GW (G₀W₀@PBE) run on 2H-PbI₂, -1.5% equibiaxial strain in (0001) finished: calculated minimum direct band gap = 3.099 eV; vs experiment: unstrained PbI2 (hexagonal, P-3m1): band gap 2.57 eV
PET-OMat-S (machine-learned potential) run on FeCo4 (C2/m), +2% uniaxial strain along [100] finished: ΔE vs. the undeformed cell = 3.726 meV/atom, uniaxial stress (+ tensile, − compressive) = 5.204 GPa
GFN1-xTB (tight binding) run on GaInP₂ (Cm), -0.75% [100] uniaxial strain finished: average volume per atom = 24.0 A^3/atom
r²SCAN+rVV10 run on InS (C2/m), +1% equibiaxial strain in (001) finished: m_e* = 0.30 m_0; vs experiment: unstrained InS (orthorhombic, Pnnm): electron mass 0.4 m_e
PBE run on Ge₂SnTiO₆ (P4/mmm) (remark: without LO-TO splitting) finished: highest Γ-point phonon frequency = 792 cm-1
r²SCAN run on LiAsSe2 (C2/m) finished: average volume per atom = 22.4 A^3/atom; vs experiment: LiAsSe2 (Cc): volume 21.74 Å³/atom (100 K, diffraction)
PBEsol run on zinc-blende BP (F-43m) (remark: without LO-TO splitting) finished: highest Γ-point phonon frequency = 811 cm-1; vs experiment: highest zone-centre phonon 794 cm⁻¹ (zinc blende, 300 K, Raman scattering)
PBEsol run on ZrSi2Ge3 (I-4m2) finished: density = 4.307 g/cm³, average nearest-neighbor distance ⟨d_NN⟩ = 2.443 Å, lattice constant a = 3.934 Å, cell parameter along the c axis = 18.20 Å, average of the 4 shortest interatomic distances from the Zr site = 2.654 Å
LDA run on V₂ZrHfSi₄ (Pm) finished: average volume per atom = 14.6 A^3/atom
PET-MAD-S 1.6 (machine-learned potential) run on Al₃P₂As (P3m1), +0.75% equibiaxial strain in (101̄0) finished: ΔE vs. the undeformed cell = 1.265 meV/atom, mean biaxial stress (tension positive) = 1.201 GPa
PBEsol run on LiHV₂O₆ (R3), using the LiHNb₂O₆ cell parameters finished: calculated bandgap = 2.40 eV
r²SCAN+D3(BJ) run on AlBN₂ (Pmm2), under 4.5 GPa pressure (remark: doubtful) finished: harmonic mean of the directional hole effective masses = 1.098 m_0
LAK run on Ta₂N (P6₃/mmc) finished: near-Fermi-level density of states (DOS, window half-width ≈ 0.2 eV) = 0.481 states/eV per atom
r²SCAN run on AuLu (Pm3̄m), using the MgAu cell parameters finished: near-Fermi-level density of states (DOS, window half-width ≈ 0.2 eV) = 0.436 states/eV per atom, average Fermi velocity = 7.925 10⁵ m/s
PBE run on Ni₄FeYSe₈ (F4̄3m) finished: total magnetic moment per atom = 0.05 Bohr magnetons per atom
PBEsol run on PbMg₂ (Fm3̄m), +1.5% [001] uniaxial strain finished: frequency of the lowest Γ-point optical mode (negative values denote imaginary frequencies) = 170.7 cm-1
LDA run on GaSbP₂ (P3m1), using the GaAlP₂ cell parameters finished: near-Fermi-level density of states (DOS, window half-width ≈ 0.2 eV) = 0.431 states/eV per atom
PBE run on K₂BrI (P4/mmm) finished: G_VRH = 5.12 GPa, E_Hill = 13.68 GPa, elastic stiffness c11 = 35.30 GPa, elastic stiffness c12 = 2.93 GPa, elastic stiffness c13 = 3.37 GPa
r²SCAN run on V₄HfN₅ (I4/m) finished: formation energy = -1.38 eV atom⁻¹
LDA run on Sr2HfTiO6 (Amm2) (remark: doubtful) finished: harmonic mean of the directional hole effective masses = 1.323 m_0
PBE0@PBE run on MoSeTe (P3̄m1), -2.4% equibiaxial strain in (0001) finished: calculated minimum direct band gap = 2.412 eV
PBE run on H₂Sb₂ZrO₆ (P3̄m1) finished: m_e* = 0.61 m_0
PBEsol run on NbLaBa₂O₆ (C2/m), -1.2% equibiaxial strain in (001) (remark: without LO-TO splitting) finished: highest Γ-point phonon frequency = 759 cm-1
GFN1-xTB (tight binding) run on Sn₅Ge₇ (P3) finished: frequency of the lowest Γ-point optical mode (negative values denote imaginary frequencies) = 29.52 cm-1